Calculated properties

La4NiIn3 (Pmm2) by r2SCAN+rVV10 → density of electronic states g(E) within roughly 0.2 eV on either side of the Fermi level 0.895 states/eV per atom
NbFe₅ (F4̄3m), at p = 6 GPa by PBEsol+SOC → density of electronic states g(E) within roughly 0.2 eV on either side of the Fermi level 1.150 states/eV per atom, maximum site-projected spin moment 2.741 μ_B, largest absolute orbital contribution to an atom's magnetic moment 0.117 μ_B
CrB-type YSi by TPSS → density of electronic states g(E) within roughly 0.2 eV on either side of the Fermi level 0.524 states/eV per atom, Fermi velocity averaged over the Fermi surface 4.442 10⁵ m/s
LaRu₂Sb₂ (I4/mmm) by HSE06 → density of electronic states g(E) within roughly 0.2 eV on either side of the Fermi level 0.318 states/eV per atom, G_Hill 66.98 GPa, Young's modulus (Voigt–Reuss–Hill average) 170.6 GPa, elastic constant C11 213.4 GPa, elastic constant C12 97.16 GPa, elastic constant C13 80.65 GPa
LaNi2Ge2 (I4/mmm) by HISS+SOC → density of electronic states g(E) within roughly 0.2 eV on either side of the Fermi level 0.520 states/eV per atom
Sr₂ZnCd₃Sn₂Si₂ (C2), using the Sr₂ZnCd₃Ge₂Si₂ cell parameters by HISS → density of electronic states g(E) within roughly 0.2 eV on either side of the Fermi level 0.144 states/eV per atom
W₂NbAl (P4₂/mmc) by HSE06 (remark: doubtful) → density of electronic states g(E) within roughly 0.2 eV on either side of the Fermi level 0.314 states/eV per atom
BaTl₂ (Imma) by rev-vdW-DF2 → density of electronic states g(E) within roughly 0.2 eV on either side of the Fermi level 0.310 states/eV per atom
K₂ScRuO₆ (Fm3̄m) by PBEsol → density of electronic states g(E) within roughly 0.2 eV on either side of the Fermi level 0.356 states/eV per atom, G_Hill 84.70 GPa, Young's modulus (Voigt–Reuss–Hill average) 212.2 GPa, elastic constant C11 295.7 GPa, elastic constant C12 66.32 GPa, elastic constant C44 69.03 GPa
SnGePb₆ (P3m1) by WC → density of electronic states g(E) within roughly 0.2 eV on either side of the Fermi level 0.321 states/eV per atom
CaAuPdGe₂ (I4̄m2) by r2SCAN+rVV10 → density of electronic states g(E) within roughly 0.2 eV on either side of the Fermi level 0.417 states/eV per atom
Rh (P63/mmc), +2% biaxial strain in the (0001) plane by PBEsol → density of electronic states g(E) within roughly 0.2 eV on either side of the Fermi level 1.540 states/eV per atom, Fermi velocity averaged over the Fermi surface 3.933 10⁵ m/s, free-carrier plasma energy averaged over all directions 7.817 eV, ab-plane unscreened plasma frequency 7.843 eV, c-axis Drude plasma frequency 7.766 eV, product of resistivity and electron mean free path, averaged over directions 4.067 10⁻¹⁶ Ω m² [experiment: Rh (Fm-3m): product of resistivity and mean free path 4.5 10⁻¹⁶ Ω m² (film, by Fuchs' model, Fuchs-Sondheimer fit of resistivity against thickness); unstrained Rh (Fm-3m): plasma energy 5.19 eV (from infrared Drude fit, optical)]
La₂Pd₂PBiO₂ (P4mm) by PBEsol → density of electronic states g(E) within roughly 0.2 eV on either side of the Fermi level 0.485 states/eV per atom, G_Hill 33.43 GPa, Young's modulus (Voigt–Reuss–Hill average) 88.08 GPa, elastic constant C11 153.6 GPa, elastic constant C12 62.51 GPa, elastic constant C13 65.15 GPa
SnGe₅ (P3m1), at p = 1.5 GPa by r²SCAN → density of electronic states g(E) within roughly 0.2 eV on either side of the Fermi level 0.028 states/eV per atom
V₂Al (Fmmm) by r²SCAN → density of electronic states g(E) within roughly 0.2 eV on either side of the Fermi level 0.782 states/eV per atom, Fermi velocity averaged over the Fermi surface 3.306 10⁵ m/s, free-carrier plasma energy averaged over all directions 4.469 eV, product of resistivity and electron mean free path, averaged over directions 10.48 10⁻¹⁶ Ω m²
Al₃B₂NAs₄ (R3m) by r2SCAN+SOC → density of electronic states g(E) within roughly 0.2 eV on either side of the Fermi level 0.033 states/eV per atom
SiWCN (P3m1) by AM05 → density of electronic states g(E) within roughly 0.2 eV on either side of the Fermi level 0.645 states/eV per atom, Fermi velocity averaged over the Fermi surface 2.729 10⁵ m/s
W₂Au₃Zn (P4/mmm) by LDA → density of electronic states g(E) within roughly 0.2 eV on either side of the Fermi level 0.565 states/eV per atom
anti-CdCl2-type Y₂C by r2SCAN+SOC → density of electronic states g(E) within roughly 0.2 eV on either side of the Fermi level 0.773 states/eV per atom, Fermi velocity averaged over the Fermi surface 2.287 10⁵ m/s
Zn₃SnO (Pm3̄m) by PBEsol → density of electronic states g(E) within roughly 0.2 eV on either side of the Fermi level 0.392 states/eV per atom
Nb8Ag (I4/mmm), +0.5% biaxial strain in the (001) plane by r2SCAN+SOC → density of electronic states g(E) within roughly 0.2 eV on either side of the Fermi level 0.940 states/eV per atom
Fe₂CoMn₂Ni (P4mm) by PBEsol+SOC → density of electronic states g(E) within roughly 0.2 eV on either side of the Fermi level 1.693 states/eV per atom, maximum site-projected spin moment 3.107 μ_B, largest absolute orbital contribution to an atom's magnetic moment 0.123 μ_B
ZrCuSn (P6₃/mmc) by PBEsol → density of electronic states g(E) within roughly 0.2 eV on either side of the Fermi level 0.374 states/eV per atom, G_Hill 67.60 GPa, Young's modulus (Voigt–Reuss–Hill average) 171.9 GPa, free-carrier plasma energy averaged over all directions 3.241 eV, ab-plane unscreened plasma frequency 2.185 eV, c-axis Drude plasma frequency 4.686 eV
SrAg4Sb2 (R-3m), +3% uniaxial strain along [11-20] by r²SCAN → density of electronic states g(E) within roughly 0.2 eV on either side of the Fermi level 0.112 states/eV per atom, energy relative to the unstrained structure 3.051 meV per atom, axial stress under uniaxial loading (tensile positive) 1.698 GPa